First-principles data

Within DFT-LDA, UPd2Si2 (I4/mmm) is found to have a net moment of 0.00 μB per atom. Within DFT (PBEsol), TiCo₂NiO₆ (R3) is found to have a volume of 9.0 Å³ per atom. PbGa₃Zn₆Sr₃Ge₂ (Fmm2) was studied in DFT (PBEsol), where its density of states within about 0.4 eV of the Fermi level equals 0.262 states/eV per atom. WCo3Si5 (I-4m2) (-0.8% biaxial strain in the (001) plane) was studied in HSE06 hybrid DFT, where its density of states within about 0.2 eV of the Fermi level equals 0.153 states/eV per atom, its energy relative to the unstrained cell equals 1.821 meV/atom and its mean in-plane stress, positive in tension equals -2.974 GPa. AlZnCo₂Rh₂Ti₂ (P-4m2) was studied in DFT (PBEsol), where its energy of formation equals -0.68 eV per atom. Within DFT (PBEsol), Sr4AuZn3 (Pmm2) (-1% biaxial strain in the (001) plane) is found to have a volume of 29.4 Å³ per atom. Within MACE-MPA-0 (machine-learned potential), potassium hexafluoroiridate(IV) (K₂IrF₆) (P-3m1) is found to have a volume of 16.3 Å³ per atom. Measurements on K2IrF6 (P-3m1) find a volume of 15.00 Å³/atom (diffraction). Within rev-vdW-DF2, VI₅ (P-1) (6 GPa) is found to have a lattice constant a of 6.371 Å, a lattice constant b of 6.907 Å, a lattice constant c of 9.403 Å, a density of 6.627 g/cm³, a mean distance to the nearest neighbour of 2.595 Å and a mean distance from the V site to its 6 nearest neighbours of 2.622 Å. Within GLLB-SC, corundum-type In2O3 (R-3c) (+1.5% shear strain between [0001] and [1-100]) (remark: doubtful: the differences between the cells may be largely numerical noise or rounding) is found to have a mean electron mass of 0.23 electron masses. Measurements on unstrained In2O3 (Ia-3) find an electron mass of 0.3 m_e (crystalline). Within PET-OMAD-S (machine-learned potential), Cs2TlCl5 (I4mm) is found to have an energy of formation of -1.43 eV per atom. Within r2SCAN meta-GGA, Cu₂LiSc₂ (I4/mmm) (with the lattice vectors of Sc₂PtCu₂) is found to have a computed band gap of 0.00 eV. Within MACE-MPA-0 (machine-learned potential), Ba2Mg4Si3GeO14 (Pm) is found to have an energy of formation of -2.91 eV per atom. Within PET-OMat-S (machine-learned potential), Bi₂AuCuAg₄Te₈ (I-4m2) (remark: without LO-TO splitting) is found to have a top optical phonon of 144 cm⁻¹. Within r2SCAN meta-GGA, Pd₈Os (I4/mmm) (remark: doubtful: two programs disagree under PBEsol) is found to have a net moment of 0.40 μB per atom. Ni₂Mn₃Cr (Amm2) (+2.4% (001) biaxial strain) was studied in r2SCAN meta-GGA (remark: doubtful: two programs disagree under PBEsol), where its extinction coefficient at 589 nm equals 5.527 and its extinction coefficient at 193 nm equals 2.098. Within HISS, TiSnS2Se2 (C2/m) (+1.6% biaxial strain in the (100) plane) is found to have a density of states within about 0.2 eV of the Fermi level of 0.044 states/eV per atom.